MgCaBa3 (010) [Cmcm], film thickness 12.1 Å; DFT-PBEsol; workfunction: 2.44 eV
clinopyroxene ZnCaGe2O6 (001) [C2/c], film thickness 7.9 Å; DFT-HSE06; electron affinity: 3.10 eV
CuNi2Te6 [C2/m]; PBEsol+DMFT; largest paramagnetic-state d-shell local moment at long times: 0.063 μB; maximum equal-time d-shell moment: 1.005 μB; quasiparticle mass renormalisation: 1.073
Mo3VSe6Te2 [Cm], Al substituting for Mo (next to 6 Se), 1 in 6; r²SCAN+rVV10; density of electronic states g(E) within roughly 0.4 eV on either side of the Fermi level: 0.398 states/eV per atom; spin polarization near the Fermi level: 13.20 %; total spin magnetic moment of the cell: 3.942 μB; largest atomic spin magnetic moment: 1.351 μB
PdF4 [Cmce], free-standing 2D crystal, 2 monolayers; r²SCAN+D3(BJ)-ATM; workfunction: 9.59 eV
NiRuTi2Sb2 (110) [I-42d], film thickness 10.6 Å; SevenNet-l3i5 (machine-learned potential); surface energy σ: 1.24 J m-2
MgCdZnO3 [C2/m], Ag substituting for Mg, 1 in 6; vdW-DF-C09; total spin magnetic moment of the cell: 1 μB; largest atomic spin magnetic moment: 0.375 μB
NdCoSi3 [I4mm], Ce substituting for Nd, 1 in 5; PET-OMat-S (machine-learned potential); ΔE_sub: -0.29 eV
Pd14VSc [P4/mmm], Vac(Pd)⁰ (site 2 of 5), pure-element reservoirs, 32-atom supercell; PET-OMat-S (machine-learned potential); defect formation energy: 0.92 eV
Nb7TaAsP7 [P2], As(Nb)⁰ (site 3 of 5), pure-element reservoirs, 32-atom supercell; DFT-r2SCAN; defect formation energy: 4.58 eV
AuIrTi4 [P4/mmm], Pt(Ir), 1 in every 4 substituted; DFT-r2SCAN; density of electronic states g(E) within roughly 0.4 eV on either side of the Fermi level: 0.567 states/eV per atom
KCeS2 [R-3m]; DFT-PBEsol; unit-cell parameter a: 4.142 Å; c-axis lattice parameter: 21.75 Å; vs measured: a = 4.224, c = 21.836 Å (delafossite, rhombohedral, 0.072 K, hexagonal setting, neutron powder diffraction)
Mo2C (010) [Pnnm], film thickness 10.4 Å; DFT-PBEsol; surface energy σ: 3.36 J m-2
WTi4Hf [Cmmm]; DFT-HSE06; calculated energy band gap: 0.00 eV
Bi2HgSn2 [P4/mbm]; PET-OMat-S (machine-learned potential) (remark: without LO-TO splitting); maximum zone-center phonon frequency (no LO-TO splitting): 106 cm⁻¹
Nb2Ba3O7 [I4/mmm], Sb(Nb), 1 in every 4 substituted; r²SCAN+rVV10; density of electronic states g(E) within roughly 0.4 eV on either side of the Fermi level: 0.285 states/eV per atom